## In<sub>6</sub>N<sub>5</sub>As [Cm]
PBE results
volume: 18 Å³ per atom

## SnPbS<sub>2</sub> [R-3m]
LDA results
volume: 24 Å³ per atom

## MoSiC<sub>2</sub> [P6<sub>3</sub>mc]
LDA results
volume: 11 Å³ per atom

## In<sub>2</sub>Pd<sub>8</sub>Se [P4/mmm]
SevenNet-l3i5 (machine-learned potential) results
volume: 17 Å³ per atom

## GaAlP2 [Pmc21]
SevenNet-l3i5 (machine-learned potential) results
volume: 21 Å³ per atom

## Pt<sub>7</sub>TiSi<sub>5</sub>Ge<sub>3</sub> [Pm], +2.25% uniaxial strain along [100]
PBEsol results
volume: 16 Å³ per atom

## NbHf<sub>5</sub>C<sub>6</sub> [C2/m]
PET-OMAD-S (machine-learned potential) results
volume: 12 Å³ per atom

## ScInAlN3 [Imm2]
PBE results
volume: 11 Å³ per atom

## D022 titanium trialuminide, -0.8% uniaxial strain along [110]
r2SCAN results
volume: 16 Å³ per atom

## Bi<sub>2</sub>NbO<sub>6</sub> [Pbca], at 20 GPa
r2SCAN results
volume: 12 Å³ per atom
experiment: Bi2NbO6 (Pbca) at ambient pressure: volume 13.63 Å³/atom (295 K, diffraction)

## Co<sub>21</sub>Ni<sub>2</sub>B<sub>6</sub> [Fm-3m]
PBE results
volume: 10 Å³ per atom

## AlGa<sub>2</sub>B<sub>3</sub>N<sub>6</sub> [P-6]
PBE+D3(BJ) results
volume: 12 Å³ per atom

## cubic rubidium magnesium trifluoride
LDA results
volume: 13 Å³ per atom

## Zn<sub>2</sub>SrGe<sub>2</sub> [I4/mmm], -2% biaxial strain in the (001) plane
SevenNet-0 (machine-learned potential) results
volume: 21 Å³ per atom

## Ni<sub>2</sub>Co<sub>2</sub>GeSi<sub>3</sub> [Pm], -1.5% biaxial strain in the (100) plane
PBEsol results
volume: 12 Å³ per atom

## gold [Fm-3m], at 2 GPa
SevenNet-l3i5 (machine-learned potential) results
volume: 18 Å³ per atom
experiment: Au (Fm-3m) at ambient pressure: volume 16.96 Å³/atom (diffraction)

## chalcopyrite copper thiogallate
PBE+D3(BJ) results
volume: 18 Å³ per atom
experiment: volume 18.72 Å³/atom (diffraction)

## GST-124 [I-4m2]
PET-MAD-S 1.6 (machine-learned potential) results
volume: 32 Å³ per atom

## silicon(IV) oxide [C2]
BKS (force field) results
volume: 18 Å³ per atom
experiment: SiO2 (P3121): volume 12.58 Å³/atom (diffraction)

## Zn4TeSe3 [P-43m]
PBE results
volume: 25 Å³ per atom

## caesium lead chloride [R3m]
PBEsol results
volume: 35 Å³ per atom
experiment: CsPbCl3 (Pm-3m): volume 35.22 Å³/atom (diffraction)

## TaMnIrAl [F-43m]
SevenNet-0 (machine-learned potential) results
volume: 14 Å³ per atom

## PdNi3Ge2Si2 [Pm], +1% biaxial strain in the (001) plane
MACE-MPA-0 (machine-learned potential) results
volume: 14 Å³ per atom

## AlGa<sub>2</sub>ScO<sub>6</sub> [R3], R3 order with 46% unlike pairs
PBE results
volume: 10 Å³ per atom

## tetragonal TaNi<sub>3</sub>
PBEsol results
volume: 12 Å³ per atom
experiment: volume 12.26 Å³/atom (diffraction)

## TiOCl [Pmmn], +1.5% biaxial strain in the (001) plane
LDA results
volume: 15 Å³ per atom
experiment: unstrained TiOCl (Pmmn): volume 17.06 Å³/atom (diffraction)

## double perovskite AgCs<sub>2</sub>AsCl<sub>6</sub> [Fm-3m], -1.2% uniaxial strain along [001]
PBEsol results
volume: 27 Å³ per atom

## niningerite (magnesium monosulfide), at 5 GPa
PBEsol+D3(BJ)-ATM results
volume: 16 Å³ per atom
experiment: MgS (Fm-3m) at ambient pressure: volume 17.61 Å³/atom (diffraction)

## Zr<sub>2</sub>TaCGe<sub>2</sub> [P3m1]
PBEsol results
volume: 19 Å³ per atom

## GaAl<sub>2</sub>P<sub>2</sub>As [P3m1], +3% biaxial strain in the (10-10) plane
GFN1-xTB (tight binding) results
volume: 23 Å³ per atom

## BaCaTi2O6 [Pmm2], +3% uniaxial strain along [010]
rigid-ion Morse (force field) results
remark: doubtful
volume: 12 Å³ per atom

## PtGeNi<sub>2</sub>Si<sub>4</sub> [P2/m]
SevenNet-l3i5 (machine-learned potential) results
volume: 15 Å³ per atom